Pt2Mo-type VNi2 (Immm, orthorhombic), +2% axial strain in the [100] direction | MEAM (force field) | energy difference ΔE with respect to the unstrained lattice 2.865 meV atom⁻¹ | uniaxial tensile stress (negative in compression) 3.679 GPa
InGa2Sb3 (I-4m2) | MACE-MPA-0 (machine-learned potential) | volume per atom 31.8 Å^3/atom
In3GaN4 (Cm, monoclinic) | PBE+D3(BJ) (remark: doubtful: the gap is so narrow that the bands may be crossed or inverted) | calculated smallest direct gap 0.053 eV
Cu2NCl (C2, monoclinic) | PBEsol (remark: doubtful) | density of states within about 0.2 eV of the Fermi energy 0.202 states/eV per atom
MoSi2-type Zr2Pd (I4/mmm) | optB88-vdW | θ_D from the mean sound velocity 300.5 K
Mg4Zn3O7 (Cm, monoclinic) | SevenNet-l3i5 (machine-learned potential) | volume per atom 9.9 Å^3/atom
zirconium titanate (P-4m2, tetragonal), 4 GPa | GW (G0W0@LDA) | calculated E_gap 3.89 eV; vs experiment: ZrTiO4 (alloy, Pbcn) at ambient pressure: band gap 3.65 eV (diffuse reflectance at room temperature)
W3Re (Immm, orthorhombic) | EAM (force field) | bulk modulus B_0 366 GPa
KCdSb (P4/nmm, tetragonal), (001)-plane biaxial strain: +3% | WC | avg. in-plane stress (+ = tension) 1.354 GPa
Sn4SiGe3 (P3m1), -1.5% biaxial strain in the (0001) plane | PBEsol | lattice parameter a 4.231 angstrom | unit-cell edge length c 14.16 angstrom | crystal density 5.454 g/cm3 | mean nearest-neighbour distance 2.603 angstrom | d_min(Sn–first shell) 2.588 angstrom | largest Sn–ligand distance in the first coordination shell 2.652 angstrom
ZrSnO4 (C2), +1% biaxial strain in the (001) plane | PBEsol | average electron effective mass 0.78 m_e
FeCoB (Cm) | MACE-MPA-0 (machine-learned potential) | volume per atom 8.8 Å^3/atom
ZrNbMo2N4 (P2/m, monoclinic), (001)-plane biaxial strain: +0.75% | PBEsol | density of states within about 0.2 eV of the Fermi energy 0.330 states/eV per atom | energy difference ΔE with respect to the unstrained lattice 2.362 meV atom⁻¹ | avg. in-plane stress (+ = tension) 4.692 GPa
GeSi3 (Cm, monoclinic), -3% (001) biaxial strain, out-of-plane dimension fixed | GFN1-xTB (tight binding) | energy difference ΔE with respect to the unstrained lattice 27.83 meV atom⁻¹ | avg. in-plane stress (+ = tension) -7.106 GPa
CdHgTe2 (P3m1, trigonal), (0001)-plane biaxial strain: -2% | PET-OMat-S+D3(BJ) (machine-learned potential) (remark: without LO-TO splitting) | highest phonon wavenumber at q = 0 (without LO–TO splitting) 149 cm-1
half-Heusler DyNiSb | r2SCAN | formation energy from the elements -0.80 eV per atom